Calculated properties

crystal	space group	system	method	remark	result	experimental value
HoIrSb	P6̄2m	neutral Ho-site vacancy (V_Ho)	r2SCAN	4f moments left out	net magnetic moment of the vacancy supercell relative to the pristine supercell 0.00 Bohr magnetons	-
(SF₆)(F₂)	C2/m	(203̄) surface	r²SCAN+rVV10	-	surface energy σ 0.09 J/m^2	-
NiPt₃Al₆(022̄1) slab	P3̄m1	nonmagnetic calculation	r2SCAN	-	surface energy σ 1.42 J/m^2	-
Rb₇Cu₅Nb₄O₄Te₁₂	P4₂/mcm	-	r2SCAN	-	crystallographic density D_x 4.37 g/cm³; E_hull (compound itself excluded from the hull) 87 meV atom⁻¹; cohesive energy of the solid 3.84 eV atom⁻¹	-
Ta₂CS₂	P3m1	-	r²SCAN+rVV10	-	E_f -1.10 eV atom⁻¹	-
ZnMnSnO4	P4122	-	r2SCAN	-	rigidity modulus 60 GPa; Young modulus 160 GPa	-
CsK4Zr8W52Bi8	P4/mmm	-	r²SCAN+rVV10	the magnetic order is undecided	net magnetic moment μ 0.01 μB per atom	-
Ba₂Sr₂Be₂(CN₂)₃N₂	P4/mbm	-	r2SCAN	-	rigidity modulus 43 GPa; Young modulus 110 GPa	-
Sr₂SnO₄	Pbam	-	HSE06	-	computed direct band gap 4.21 eV	Sr2SnO4 (Cmce): optical gap = 4.6 eV (roughly, at an unstated temperature, by optical absorption)
Ti₄Re₂OsPd	P4/mmm	-	r2SCAN	-	rigidity modulus 105 GPa; Young modulus 273 GPa	-
NiRh₂Bi₆	Cm	-	r2SCAN	-	rigidity modulus 19 GPa; Young modulus 49 GPa	-
Fe₃Co₃Si₂	Pn3̄m	-	r2SCAN	-	largest atom-resolved magnetic moment 2.94 Bohr magnetons; magnetisation μ_0M 1.48 T; magnitude of the spin polarisation P at the Fermi energy 97 %; energy change from FM to the most stable non-FM ordering 148 meV per magnetic atom	Fe1.5Co1.5Si (alloy, Fm-3m): saturation moment per atom = 1.405 μB (1.8 K, SQUID magnetometry)
BiBO₃(410) slab	P2₁3	-	r2SCAN	-	surface energy σ 0.47 J/m^2	-
SrO₂	Pa3̄	-	r2SCAN	-	E_f -1.99 eV atom⁻¹	SrO2 (I4/mmm): formation enthalpy = -640 kJ/mol (298 K)
Ba₃Sr₆Mg₆Cu₆As₄P₈	C2/m	-	r2SCAN	-	clamped-ion permittivity ε_∞ computed with the r2SCAN functional 9.23	-
CaGaAlSi	P3̄m1	-	PBEsol	-	average vacancy-set energy 1.80 eV	-
HfZr₂(101̄1) slab	P6/mmm	-	r2SCAN	-	surface energy σ 1.95 J/m^2	-
ScS(011̄2) slab	R3m	-	RPBE	-	ΔE_ads of undissociated N₂ at the RPBE level -1.40 eV	-
K₄CaI₆	R3̄c	-	r²SCAN+rVV10	-	crystallographic density D_x 3.49 g/cm³; E_hull (compound itself excluded from the hull) 14 meV atom⁻¹; cohesive energy of the solid 3.06 eV atom⁻¹	-
BeZnGe₂As₄	I4̄	-	r2SCAN	-	mean atomic volume 21.2 Å^3/atom	-
ZnAl₂SnP₄	I4̄	-	r2SCAN	-	mean atomic volume 21.5 Å^3/atom	-
Mg₂ScSbN₄	C2/c	-	r²SCAN+rVV10	-	mean atomic volume 10.8 Å^3/atom	-
KAg₃GaTa₃O₁₂(101̄1) slab	R3̄m	-	r2SCAN	perhaps lowered by a distortion	surface energy σ 0.35 J/m^2	-
Sc₂Zr₂Tl₄C₃(0001) slab	R3̄m	-	r2SCAN	-	WF 3.32 eV	-
Hf₆Sn₃C₄	P6̄m2	-	r2SCAN	-	crystallographic density D_x 11.39 g/cm³; E_hull (compound itself excluded from the hull) 25 meV atom⁻¹; cohesive energy of the solid 6.88 eV atom⁻¹; DOS(E_F) 0.29 per eV per atom	-
tetragonal CrB(110) slab	-	-	r2SCAN	-	surface energy σ 2.89 J/m^2	-
Li₄Sc₇Zr₁₀N₁₉	P3̄m1	-	r2SCAN	-	net magnetic moment μ 0.00 μB per atom	-
Hf₃N₄	R3̄m	-	r2SCAN	-	E_f -1.82 eV atom⁻¹	-
Cs2Ba3Ag18	R-3m	-	r²SCAN+rVV10	-	net magnetic moment μ 0.00 μB per atom	-
BeGeTeO₆(110) slab	P4₂nm	-	r²SCAN+rVV10	about 0.7 eV more on a face of like energy	semi-local DFT ionization potential (IP) 8.04 eV; semilocal electron affinity χ = E_vac − E_C 5.63 eV	-
CsZr₅N₆	P3̄m1	-	r²SCAN+rVV10	-	B_0 179 GPa	-
LiAlSi₂O₃N₂	P6₃/mmc	-	r2SCAN	-	rigidity modulus 98 GPa; Young modulus 246 GPa	-